Calculated properties

AuScS2 (space group R-3m) / r2SCAN meta-GGA / average volume per atom 23 A^3/atom
LaAl3C3 (space group P6_3/mmc) / r2SCAN meta-GGA / average volume per atom 13 A^3/atom
HfTaZnGa4Ge (space group Pmm2) / r2SCAN meta-GGA / average volume per atom 16 A^3/atom
Li5Sc4NbRh4HgSn5 (space group I-4) / r2SCAN meta-GGA / average volume per atom 17 A^3/atom
Ni2(AsO4)Cl (space group I4_1/amd) / r2SCAN+U / average volume per atom 13 A^3/atom
NiS (space group Pm-3m) / r2SCAN meta-GGA / average volume per atom 15 A^3/atom [experiment: NiS (R3m): volume = 13.96 Å³/atom (diffraction)]
CsZnInAs2 (space group I-4m2) / HSE06+D3 / average volume per atom 27 A^3/atom
Nb5S4 (space group I4/m) / r2SCAN meta-GGA / average volume per atom 17 A^3/atom
Ni4Ru2Rh (space group I4/mmm) / r2SCAN meta-GGA / average volume per atom 12 A^3/atom
Ni5Cu2Be5Zn2 (space group P4mm) / r2SCAN meta-GGA / average volume per atom 10 A^3/atom
LiPd3H4 (space group Pbam) / DFT (PBEsol) / average volume per atom 8 A^3/atom
TlAlGeO4 (space group Pna21) / HSE06 hybrid DFT / average volume per atom 16 A^3/atom
HgZnSe2 (space group I-42d) / r2SCAN meta-GGA / average volume per atom 26 A^3/atom
Ba2Ca2Zn3As3F5 (space group P4/nmm) / r2SCAN meta-GGA / average volume per atom 19 A^3/atom
Ti2ReSi (space group Ama2) / DFT (PBEsol) / average volume per atom 14 A^3/atom
U8VMo2Tc (space group Imm2) / r2SCAN+rVV10 / average volume per atom 17 A^3/atom